First-principles data

rhombohedral copper chromium disulfide in R3m, rhombohedral, (11-20) slab, 3.5 Å film; DFT (r2SCAN); vacuum work function 5.08 eV
4H-elemental silver, (0001) slab, 16.4 Å film; DFT-LDA (remark: doubtful); vacuum work function 4.82 eV; vs experiment: Ag (phase not stated): work function = 4.26 eV (polycrystal, not well substantiated, photoelectric)
TlGaSeTe in P-3m1, sheet, 2 layers; DFT-LDA; vacuum work function 4.89 eV
monoclinic Co2FePt in C2/m, monoclinic, (010) slab, 6.4 Å film; DFT-LDA; vacuum work function 4.91 eV
cubic CdNa2Pb in F-43m, cubic, (110) slab, 8.0 Å film; DFT (PBEsol); vacuum work function 3.07 eV
rhombohedral CuTa in R-3m, rhombohedral, (11-20) slab, 7.0 Å film; DFT (PBE); vacuum work function 3.69 eV
orthorhombic ordered NiGe0.5Si0.5 in Pmn2_1, orthorhombic, (100) slab, 6.8 Å film; DFT (PBE); vacuum work function 4.59 eV
tetragonal iron trigallide in P4_2/mnm, tetragonal, (001) slab, 13.0 Å film; DFT (PBEsol); vacuum work function 4.55 eV
monoclinic S2Se2SnTi in P2/m, monoclinic, atomically thin sheet, 1 layer; r2SCAN+rVV10; vacuum work function 6.12 eV
monoclinic S4SnTi in Cm, monoclinic, atomically thin sheet, 1 layer; DFT-LDA (remark: doubtful); vacuum work function 6.49 eV
Ge2NbSi2W, slab cut parallel to the (100) plane, about 12 Å thick (on the ordered crystal's own axes); DFT (r2SCAN); vacuum work function 4.32 eV
3R graphite (carbon), atomically thin sheet, 1 layer; vdW-DF-C09 (remark: doubtful); vacuum work function 4.49 eV; vs experiment: C (graphene, P63/mmc): work function = 4.39 eV (monolayer, threshold X-PEEM)
monoclinic HfSSe3Ta in Cm, monoclinic, atomically thin sheet, 2 layers; PBE+D3(BJ) (remark: doubtful); vacuum work function 4.95 eV
orthorhombic CoGe3Hf3Pd2 in Amm2, orthorhombic, (010) slab, 5.9 Å film; DFT-LDA; vacuum work function 3.68 eV
PtNiAl3 in P3m1, (11-20) surface, 6.2 Å film; DFT (PBEsol); vacuum work function 4.71 eV
rhombohedral dititanium nitride in R-3m, rhombohedral, (11-20) slab, 7.5 Å film; DFT (PBE); vacuum work function 3.12 eV